DFT results

Crystal & Space group & Case & Method & Remark & Result & expt. \\
\hline
hexagonal ZnTe & No. 186 & - & Stillinger-Weber (force field) & without LO-TO splitting & maximum zone-center phonon frequency (no LO-TO splitting) 280 cm^-1 & ZnTe (F-43m): highest zone-centre phonon 176.8 cm⁻¹ (inelastic neutron scattering at room temperature) \\
LiFeSe2 & No. 166 & - & PBEsol & - & calculated energy gap 0.0 eV & - \\
In2CF2 & No. 166 & - & r2SCAN+rVV10 & - & calculated energy gap 0.0 eV & - \\
β-HgS & No. 216 & - & MS1 & - & atomic volume 26 Å3/atom & volume 25.05 Å³/atom (diffraction) \\
In7Te10 & No. 155 & - & evGW0@PBEsol & - & calculated min. direct gap 1.833 eV & - \\
Mn4CoAl5 & No. 123 & under biaxial strain of +1% in the (001) plane & r²SCAN & - & atomic volume 13 Å3/atom & - \\
PbSnSb2O8 & No. 12 & - & PBEsol & - & m_e* 0.83 m₀ & - \\
HfIrPd & No. 63 & - & OFR2 & - & density of states N(E) averaged over approximately E_F ± 0.2 eV 0.548 states/eV per atom & - \\
TiAgCuAl & No. 216 & - & PET-OMat-S (machine-learned potential) & - & bulk modulus 122 GPa & - \\
Zr5Mn3 & No. 123 & - & PET-OMat-S (machine-learned potential) & - & bulk modulus 103 GPa & - \\
Cs4Ca4AsPSb2 & Aem2 & at 1.5 GPa & r²SCAN & - & lattice parameter along the a axis 10.39 Å; b lattice parameter 10.40 Å; lattice parameter c 16.69 Å; D_calc 3.836 g/cc; avg. NN distance r_NN 3.200 Å; shortest Cs–X distance (X in the first shell) 3.685 Å & - \\
Mg3Cd3Se4Te2 & No. 156 & - & AM05 & - & m_h* (harmonic average over directions) 0.326 m₀ & - \\
Ni7Pd2 & No. 189 & - & BLYP & - & magnetic moment per atom 0.6 μB/atom & - \\
Ba2MgAs2 & No. 72 & - & r²SCAN & - & atomic volume 32 Å3/atom & - \\
Nb2BiN6 & C2/m & on the lattice of Nb2BiO6 & optB88-vdW & - & density of states N(E) averaged over approximately E_F ± 0.2 eV 0.967 states/eV per atom & - \\
TaP & No. 109 & - & vdW-DF-cx & - & atomic volume 16 Å3/atom & - \\